{"compound": "D03 TaW₃", "method": "r2SCAN", "enthalpy of formation [eV atom⁻¹]": -0.09}
{"compound": "γ′-AlPt₃", "method": "optPBE-vdW", "remark": "doubtful: it includes the strain energy of another functional's geometry", "enthalpy of formation [eV atom⁻¹]": -0.66, "experiment": "AlPt3 (P4/mbm): formation enthalpy = -280 kJ/mol, or -0.7255 eV/atom (quoted from the de Boer 1988 and Pretorius 1991 compilations)"}
{"compound": "LaNNiSi", "space_group": "P4/nmm", "method": "LDA", "remark": "doubtful: it includes the strain energy of another functional's geometry", "enthalpy of formation [eV atom⁻¹]": -1.28}
{"compound": "F₂OTa", "space_group": "P4/mmm", "method": "HSE06", "remark": "doubtful: it includes the strain energy of another functional's geometry", "enthalpy of formation [eV atom⁻¹]": -2.81}
{"compound": "BaMgPb", "space_group": "Pnma", "method": "PET-OMAD-S (machine-learned potential)", "enthalpy of formation [eV atom⁻¹]": -0.50}
{"compound": "BiSbNb2O8", "space_group": "Cm", "system": "1 + 1 superlattice", "method": "MS0", "remark": "doubtful: it includes the strain energy of another functional's geometry", "enthalpy of formation [eV atom⁻¹]": -2.21}
{"compound": "A15 AuV₃", "space_group": "Pm3̄n", "method": "WC", "remark": "doubtful: it includes the strain energy of another functional's geometry", "enthalpy of formation [eV atom⁻¹]": -0.07}
{"compound": "CuGeLiSe₃", "space_group": "P1", "system": "2/2 SL", "method": "PET-OMAD-S (machine-learned potential)", "enthalpy of formation [eV atom⁻¹]": -0.49}
{"compound": "Fe₂NbPt", "space_group": "P4/mmm", "method": "r2SCAN", "remark": "doubtful: it includes the strain energy of another functional's geometry", "enthalpy of formation [eV atom⁻¹]": -0.16}
{"compound": "CHfMgNb", "space_group": "P2/m", "system": "1/1 SL", "method": "OFR2", "enthalpy of formation [eV atom⁻¹]": -0.45}
{"compound": "MgAu3", "space_group": "Pmmn", "method": "r2SCAN", "enthalpy of formation [eV atom⁻¹]": -0.41}
{"compound": "AsTa", "space_group": "I4₁md", "method": "RPA@r²SCAN", "enthalpy of formation [eV atom⁻¹]": -0.64}
{"compound": "GaBiSe", "space_group": "C2/m", "method": "rev-vdW-DF2", "enthalpy of formation [eV atom⁻¹]": -0.31}
{"compound": "HfTiPd6", "space_group": "P4/mmm", "system": "1 + 1 superlattice", "method": "r2SCAN", "enthalpy of formation [eV atom⁻¹]": -0.77}
{"compound": "AgBi", "space_group": "Pmma", "method": "r2SCAN", "enthalpy of formation [eV atom⁻¹]": 0.11}
{"compound": "AuLiSe", "space_group": "Cmcm", "method": "WC", "remark": "doubtful: it includes the strain energy of another functional's geometry", "enthalpy of formation [eV atom⁻¹]": -0.56}
{"compound": "Mg4Ta2Pd3Pt3", "space_group": "P4/mmm", "system": "1 + 1 superlattice", "method": "HSE06", "enthalpy of formation [eV atom⁻¹]": -0.78}
{"compound": "MnNiSeS", "space_group": "P-4m2", "system": "4 + 4 superlattice", "method": "r²SCAN+rVV10", "enthalpy of formation [eV atom⁻¹]": -0.38}
{"compound": "ordered ReAl₀.₅Ga₀.₅Si", "space_group": "P2₁/m", "system": "2/2 SL", "method": "r2SCAN", "enthalpy of formation [eV atom⁻¹]": -0.43}
{"compound": "NbP₂", "space_group": "C2/m", "method": "PET-MAD-S 1.6 (machine-learned potential)", "enthalpy of formation [eV atom⁻¹]": -0.76}
{"compound": "Zr2InAl", "space_group": "Cmmm", "method": "MACE-MPA-0 (machine-learned potential)", "enthalpy of formation [eV atom⁻¹]": -0.36}
{"compound": "Nb₃Si₂Ti₃", "space_group": "Pmm2", "system": "1/1 SL", "method": "PET-MAD-S 1.6 (machine-learned potential)", "enthalpy of formation [eV atom⁻¹]": -0.34}
{"compound": "AgAl", "space_group": "P21/m", "method": "HSE06", "enthalpy of formation [eV atom⁻¹]": -0.04}
{"compound": "AuPdPtTi", "space_group": "I4̄m2", "method": "OFR2", "remark": "doubtful: it includes the strain energy of another functional's geometry", "enthalpy of formation [eV atom⁻¹]": -0.67}
{"compound": "BiK₂S₂SbTe₂", "space_group": "P2₁/m", "system": "2/2 SL", "method": "r2SCAN", "remark": "doubtful: it includes the strain energy of another functional's geometry", "enthalpy of formation [eV atom⁻¹]": -0.75}
{"compound": "Pt₃Rb₂Se₄", "space_group": "Fmmm", "method": "optB88-vdW", "enthalpy of formation [eV atom⁻¹]": -0.68}
{"compound": "Al2B2N3Sb", "space_group": "R3m", "method": "rev-vdW-DF2", "enthalpy of formation [eV atom⁻¹]": -0.59}
{"compound": "BaSrNi2Zn2Si4", "space_group": "C222", "method": "r2SCAN", "enthalpy of formation [eV atom⁻¹]": -0.37}
{"compound": "VPdAu", "space_group": "Pmmn", "system": "2 + 2 superlattice", "method": "LDA", "remark": "doubtful: it includes the strain energy of another functional's geometry", "enthalpy of formation [eV atom⁻¹]": -0.18}
{"compound": "Cu₃NiPd₄", "space_group": "P4/mmm", "method": "r2SCAN", "enthalpy of formation [eV atom⁻¹]": -0.09}
{"compound": "GeSiTaV₂Zr", "space_group": "Pm", "system": "2/2 SL", "method": "PBEsol", "enthalpy of formation [eV atom⁻¹]": -0.65}
{"compound": "NTiW₂", "space_group": "P4/nmm", "method": "MACE-MPA-0 (machine-learned potential)", "enthalpy of formation [eV atom⁻¹]": -0.70}